DFT results

1. SnAl2O5 (Cmcm): AM05 conduction-band effective mass 0.39 mₑ
2. WTa2ZrC4 (Cmmm), (010) plane strained biaxially by +1%: PBE density of states N(E) averaged over approximately EF ± 0.2 eV 0.316 states/eV per atom, strain energy Es 5.079 meV/atom, mean biaxial stress (tension positive) 7.393 GPa
3. Al2GaScO6 (R3): PBE (remark: without LO-TO splitting) highest phonon wavenumber at q = 0 (without LO–TO splitting) 669 1/cm
4. Nb4TiC2N3 (R3m): PBEsol ΔHf -1.11 eV/atom
5. Co2NiCu2 (R3m), -0.5% biaxial strain in the (0001) plane: MACE-MPA-0 (machine-learned potential) average volume per atom 11.3 A^3/atom
6. ordered CuIn0.5Al0.5O2 (P-3m1): GW (G0W0@PBE) theoretical band gap 1.86 eV
7. MgTe (magnesium telluride) (P63mc): PBEsol density 3.785 g/cm^3, mean NN distance 2.786 Å, unit cell dimension a 4.553 Å, unit cell dimension c 22.27 Å, mean Mg-site bond distance (CN = 4) 2.787 Å; vs expt.: MgTe (hexagonal, P63mc): density = 3.86 g/cm³
8. GaScCu2O4 (P-3m1): r2SCAN theoretical band gap 1.16 eV
9. Cd6SSe3Te2 (P3m1): r2SCAN unit cell dimension a 4.410 Å, unit cell dimension c 21.62 Å, density 5.467 g/cm^3, mean NN distance 2.663 Å
10. AlAs (aluminum arsenide), (001) plane strained biaxially by -0.75%: PBEsol theoretical minimum direct band gap 1.710 eV; vs expt.: unstrained AlAs (zincblende, F-43m): smallest direct gap = 3.14 eV (300 K, transmission)
11. AgTi2 (I4/mmm): PBEsol density of states N(E) averaged over approximately EF ± 0.2 eV 0.721 states/eV per atom, ⟨vF⟩ 3.260 10⁵ m/s
12. ordered Cd0.5Zn0.5Se0.75Te0.25 (Pmm2): PET-MAD-S 1.6 (machine-learned potential) modulus of rigidity (Hill average) 20.54 GPa, polycrystalline Young's modulus (Hill) 54.22 GPa
13. Bi2MnCa (P4/nmm): PBEsol unit cell dimension a 4.447 Å, unit cell dimension c 10.53 Å, density 8.179 g/cm^3, mean NN distance 3.003 Å, distance from calcium to the closest atom in its first coordination shell 3.313 Å, maximum distance from Ca to its first-shell neighbors 3.502 Å; vs expt.: a = 4.498, c = 11.069 Å (295 K, neutron powder diffraction)
14. Sr2ZrHfO6 (I4/m): PBE E − E(P4/mmm) -31.77 meV/atom
15. MnN (manganese mononitride) (I-4m2): LAK density of states N(E) averaged over approximately EF ± 0.4 eV 0.615 states/eV per atom, largest local magnetic moment (spin contribution) 2.868 μB; vs expt.: MnN (θ, tetragonally distorted rocksalt, I4/mmm): ordered moment = 3.3 μB (for Mn, 298 K, neutron powder diffraction)
16. Co2FeCrN4 (Cm), (001) plane strained biaxially by -1%: LDA density of states N(E) averaged over approximately EF ± 0.2 eV 0.721 states/eV per atom
17. CrNbO4 (chromium niobate) (Cmmm), using the TiNbO4 cell parameters: LAK theoretical band gap 0.20 eV; vs expt.: unstrained CrNbO4 (alloy, P42/mnm): band gap = 2.39 eV (UV-vis diffuse reflectance)
18. NiFe2Mn (P4mm): PET-OMat-S (machine-learned potential) modulus of rigidity (Hill average) 91.52 GPa, polycrystalline Young's modulus (Hill) 204.2 GPa, elastic stiffness constant C11 267.1 GPa, elastic stiffness constant C12 -39.06 GPa, elastic stiffness constant C13 52.87 GPa, elastic stiffness constant C33 135.0 GPa
19. RbMnSO4 (P21/c): PBE+U average volume per atom 18.4 A^3/atom
20. bct Sn (I4/mmm), started as Immm: PBEsol incompressibility 55 GPa; vs expt.: bulk modulus = 56.65 GPa (body-centered tetragonal, high-pressure phase, extrapolated to zero pressure, diamond anvil XRD)
21. MoHfLi2O6 (R3), (0001) plane strained biaxially by +0.8%: PBEsol (0001) out-of-plane strain -0.180 %
22. Ru2CrTaN4 (P3m1): SevenNet-l3i5 (machine-learned potential) average volume per atom 10.3 A^3/atom
23. ordered MoSe0.75S1.25 (Cm), (100) plane strained biaxially by -3.6%: r2SCAN+D3(BJ) maximum distance from Mo to its first-shell neighbors 2.508 Å, (100) out-of-plane strain 1.565 %
24. BiCu2LaBa2O7 (Pmm2): PBE (remark: doubtful) density of states N(E) averaged over approximately EF ± 0.4 eV 0.228 states/eV per atom